Calculated properties

According to HSE06, Al3BN6Y2 (space group P3m1) has a theoretical energy band gap of 2.21 eV.

At the PBE level, LaAlO3 (space group Imma) shows a theoretical minimum direct band gap of 3.872 eV. Experimentally, LaAlO3 (perovskite, R-3c) has a band gap of 5.6 eV.

According to PBE, AlAs2Ga5P4 (space group P3m1) (uniaxial [11-20] strain of -1.6%) has a reciprocal of the direction-averaged inverse hole effective mass of 0.173 m₀, a strain energy per atom of 2.070 meV/atom and a uniaxial stress (+ tensile, − compressive) of -1.819 GPa.

At the PBEsol level, spinel N4Sn3 (space group Fd-3m) shows an a of 9.044 angstrom, a theoretical density of 7.401 g cm⁻³ and an average nearest-neighbor distance of 2.123 angstrom. Measurements on it find a = 9.037 Å (γ, spinel) and a density of 7.42 g/cm³ (γ, spinel).

At the rigid-ion Morse (force field) level, rutile GeO2 (uniaxial [001] strain of -3%) shows a strain energy per atom of 13.43 meV/atom and a uniaxial stress (+ tensile, − compressive) of -15.58 GPa.

According to PBE, Ca2MoO6Ti (space group I4/m) (using the Sr2TiMoO6 cell parameters) (remark: doubtful) has a net magnetization of 0.06 μB per atom.

According to PET-OMat-S (machine-learned potential), hcp Co (space group P63/mmc) (+1.6% biaxial strain in the (0001) plane) has a V/N of 11.0 Å3/atom. Experiment gives unstrained Co (P63/mmc) a volume of 11.08 Å³/atom (diffraction).

At the LDA level, InO3Sc (space group P3m1) shows a lowest ω_opt(Γ) (< 0 if imaginary) of 140.4 cm⁻¹.

At the rigid-ion Morse (force field) level, cubic BaZrO3 (space group Pm-3m) (at 9 GPa) shows a lowest ω_opt(Γ) (< 0 if imaginary) of 145.8 cm⁻¹.

At the EAM (force field) level, Co2FePd (space group Pmm2) shows a lowest ω_opt(Γ) (< 0 if imaginary) of 102.1 cm⁻¹.

According to r2SCAN, NbZr2CN2 (space group Immm) has an electronic DOS in a window of about ±0.2 eV centered on the Fermi energy of 0.330 states/eV per atom.

According to LDA, L12 MnPt3 (12 GPa) has a net magnetization of 1.00 μB per atom. Experiment gives MnPt3 (Pm-3m) at ambient pressure a saturation moment per atom of 1.01 μB.

At the rev-vdW-DF2 level, PdPtSe3Te (space group Pc) (+3% equibiaxial strain in (001), other strain components zero) shows an electronic DOS in a window of about ±0.4 eV centered on the Fermi energy of 0.255 states/eV per atom, a strain energy per atom of 14.08 meV/atom and a mean in-plane normal stress in the tension-positive convention of 3.103 GPa.

At the PBE level, CoNi2Sn6 (space group I4/mmm) shows a V/N of 20.5 Å3/atom.

According to PBE, CdTa2O6 (space group P42/mnm) has a theoretical energy band gap of 2.86 eV.

At the PET-OMat-S (machine-learned potential) level, Cd5In3 (space group P3m1) (remark: doubtful: it relaxed to a cell whose proportions differ from the given one's by over 8%) shows a V/N of 25.1 Å3/atom.

At the PBEsol level, Pb2ZrTiO6 (space group Fm-3m) shows a ΔE_f of -2.43 eV per atom.

According to rev-vdW-DF2, NbWTe4 (space group Cm) has a V/N of 25.8 Å3/atom.

At the LDA level, NbSe3TeW (space group P3m1) (biaxial ε_∥ = -3%, (0001) plane) shows an electronic DOS in a window of about ±0.2 eV centered on the Fermi energy of 0.901 states/eV per atom.

At the PBEsol level, ordered Hf0.5Ti0.5 (space group Pm-3m) shows a V/N of 18.9 Å3/atom.

According to PBE+D3(BJ), MnI2 (space group P4/mmm) (remark: not the ground state) has a net magnetization of 1.62 μB per atom.

According to LDA, FeMnPd3Pt3 (space group Amm2) has a net magnetization of 1.06 μB per atom.

According to PBE, HfLaNO2 (space group Pmma) has a ΔE_f of -2.75 eV per atom.

According to PBEsol, Al3Co (space group P4/mmm) has a V/N of 13.9 Å3/atom.